| compound | space group | theory | result | experiment |
|---|---|---|---|---|
| Ca2ZrO4 | No. 26 | r2SCAN | V/N 13.1 Å³ per atom | - |
| LaIrO | No. 63 | r2SCAN | ΔEf -1.93 eV atom⁻¹ | - |
| Cs11Sb3O13 | Pm | r2SCAN | net magnetization 0.00 μB/atom | - |
| tetragonal TlF | No. 129 | HSE06 | calculated lowest direct bandgap 4.14 eV | - |
| Mg3ZnO4 | No. 221 | a hybrid's calculation of manganese's light (HSE06 ΔSCF on r2SCAN+U's structure, scaled to measurement) | Mn²⁺ photoluminescence (PL) energy 1.74 eV | - |
| Cd16PdTe15 | I-43m | r2SCAN | ΔEf -0.48 eV atom⁻¹ | - |
| Nb3B2 | No. 127 | MS2 | ρ_calc 7.94 g/cm^3; total density of states (TDOS) at EF 0.28 per eV per atom | density = 7.906 g/cm³ (X-ray density) |
| (111) Y8PdIn7O24 surface | No. 2 | r2SCAN | E_surf 1.22 J/m^2 | - |
| Pa3Si | P63/mmc | r2SCAN | ρ_calc 13.74 g/cm^3; energy relative to competing phases 121 meV/atom; cohesion energy 6.15 eV atom⁻¹; total density of states (TDOS) at EF 1.94 per eV per atom | - |
| MgIn2GeN4 | No. 121 | r2SCAN | bulk modulus B 149 GPa | - |
| HfAl4C4 | No. 186 | HSE06 | calculated E_gap 0.64 eV | - |
| Ni6RuPt5 | No. 47 | r2SCAN | bulk modulus B 232 GPa | - |
| Pd8AsS | P-4 | HSE06 | V/N 15.1 Å³ per atom | - |
| V2WO8 | No. 63 | r2SCAN+rVV10 | ρ_calc 4.93 g/cm^3; energy relative to competing phases 139 meV/atom; cohesion energy 6.04 eV atom⁻¹ | - |
| Al4Ge9SiO26 | No. 1 | r2SCAN+rVV10 | net magnetization 0.00 μB/atom | - |
| GeSi38BC39As | No. 1 | r2SCAN | energy relative to competing phases 41 meV/atom | - |